Simulation summary

When the Ba-La-Y-Pd compound Ba2LaYPd4 (Pm) is calculated with r²SCAN, the formation energy per atom is -0.71 eV/atom.
We ran PBEsol on CsGe4Nb16Te16 (P4/m) and found that its formation energy per atom is -0.56 eV/atom.
We ran r²SCAN on Ba4PdPt3Si4 (R3) and found that its formation energy per atom is -1.01 eV/atom.
When NaLi2SF (P3m1) is calculated with r2SCAN+rVV10, the formation energy per atom is -1.91 eV/atom.
When the strontium iron gallium oxide Sr3FeGaO6 (Cmcm) is calculated with r2SCAN+U, the formation energy per atom is -2.64 eV/atom.
When GeTe (Pca21) is calculated with r2SCAN+D4, the formation energy per atom is -0.01 eV/atom. Experimentally, GeTe (R3m) has a formation enthalpy of -49.5 kJ/mol, or -0.2565 eV/atom (powder, 298 K).
We ran r²SCAN on La3SiN (Pm-3m) and found that its formation energy per atom is -0.94 eV/atom.
We ran r2SCAN+rVV10 on Sr24MoSi7O7N (P1) and found that its formation energy per atom is -1.30 eV/atom.
We ran r2SCAN+rVV10 on CaSnGe (Cmcm) and found that its formation energy per atom is -0.45 eV/atom.
When the Ba-Pd compound BaPd (P63/mmc) is calculated with PBEsol, the formation energy per atom is -0.53 eV/atom.
We ran r²SCAN on ordered Sn0.75Ge0.25 (I-42d) and found that its formation energy per atom is 0.02 eV/atom.
When Na2Li2Rh4Pd8Ge3Si3 (C2/m) is calculated with r²SCAN, the formation energy per atom is -0.53 eV/atom.
We ran r2SCAN+U+rVV10 on the copper ruthenium vanadium oxide Cu7RuV8O32 (C2/m) and found that its formation energy per atom is -1.56 eV/atom.
We ran r²SCAN on hexagonal FeGe and found that its formation energy per atom is 0.01 eV/atom.
When NaHf8Cu4Si8As4Te2Se2Cl (I4/mmm) is calculated with r2SCAN+rVV10, the formation energy per atom is -0.84 eV/atom.
When CuMn2AlO6 (P1) is calculated with r2SCAN+U, the formation energy per atom is -2.04 eV/atom.